Calculated properties

hexagonal C40 titanium disilicide, (10-10) in-plane biaxial strain of +1% by HSE06 -> computed band gap 0.00 eV [measured: unstrained TiSi2 (Fddd): band gap 0 eV (a metal, no gap)]
rhombohedral TiAl2SrO6 in R32, constrained to the SrAl2ZrO6 lattice by HSE06 -> computed band gap 3.05 eV
rhombohedral BiInRb2Br6 in R3 by HSE06 -> computed band gap 2.26 eV
hexagonal GaZnAg6 in P-6m2, under 9 GPa pressure by PBEsol+SOC -> computed band gap 0.00 eV
tetragonal Cu4Sc3 in I4/mmm by HSE06 -> computed band gap 0.00 eV
hexagonal W3Se2Te4 in P-6m2, (0001) in-plane biaxial strain of +2% by N12-SX -> computed band gap 0.44 eV
monoclinic ordered Cu2Al0.5In0.5S3 in Cm, ε_[001] = +1%, uniaxial by HISS -> computed band gap 0.00 eV
monoclinic AsOFCl2 in P21/c by HSE06+D3(BJ) -> computed band gap 4.83 eV
monoclinic ordered Pb3Cd2Se2Te0.5S2.5 in Pm, ε_[100] = -1.5%, uniaxial by HSE06 -> computed band gap 0.82 eV
2H-tantalum disulfide in P63/mmc, +2.4% uniaxial deformation along [1-100], cell otherwise fixed by optB88-vdW -> computed band gap 0.00 eV
Hf3Sn in Cmcm by BEEF-vdW -> computed band gap 0.00 eV
monoclinic SnZnCs2TeSe3 in Cm by PBE0 -> computed band gap 3.07 eV
hexagonal Hg3S2Se in P63mc, (0001) in-plane biaxial strain of +2% by B1WC -> computed band gap 0.00 eV
W2Co3Al3 in P4mm, on the lattice of Ti2Co3Al3 by revTPSS -> computed band gap 0.00 eV
orthorhombic Sn2In3IrScY2 in Amm2 by LDA -> computed band gap 0.00 eV
tetragonal Co6FeSb in P4/mmm by r²SCAN -> computed band gap 0.00 eV
tetragonal Al2GeSe in I-42d by HSE06 -> computed band gap 1.84 eV
rhombohedral FeSc2SrO6 in R-3 by MVS -> computed band gap 0.00 eV
rhombohedral Li4CaP2 in R-3m by r²SCAN -> computed band gap 1.46 eV
tetragonal ordered Mo0.5W0.5Si2 in P4/nmm, (001) in-plane biaxial strain of +1% by PBEsol+DMFT -> computed band gap 0.00 eV
tetragonal Mo4Ta3 in I4/mmm by HSE06 -> computed band gap 0.00 eV
Ga2SSe2 in Cc by TPSSh -> computed band gap 2.44 eV
LaPdIn in P-6m2 by HSE06 -> computed band gap 0.00 eV
trigonal PtHf3Se8 in P-3m1, (0001) in-plane biaxial strain of -1.5% by HSE06+D3(BJ) -> computed band gap 0.82 eV
monoclinic Pb2GeS4 in P21/m by HSE06 -> computed band gap 2.31 eV [measured: Pb2GeS4 (α, monoclinic, P21/c): band gap 2.29 eV]
hexagonal Al3Co2Ti3 in P-62m by HSE06 -> computed band gap 0.00 eV
tetragonal SnRhTa4 in I422 by SOGGA11 -> computed band gap 0.00 eV
trigonal ordered In0.5Ga0.5P in P3m1, (0001) in-plane biaxial strain of -3% by HSE06 -> computed band gap 1.59 eV [measured: unstrained In0.5Ga0.5P (alloy, F-43m): band gap 1.9 eV (298 K, direct, random alloy (disordered Ga/In))]
rhombohedral SnMnAgTlCl6 in R3, constrained to the TlAgMnSnBr6 lattice by PBEsol+DMFT -> computed band gap 3.63 eV
cubic GaNiPtLi in F-43m by HSE06 -> computed band gap 0.00 eV
monoclinic SnInBa2As in P21/m by HSE06 -> computed band gap 0.17 eV
orthorhombic Pd3S in Cmcm by r²SCAN-L -> computed band gap 0.00 eV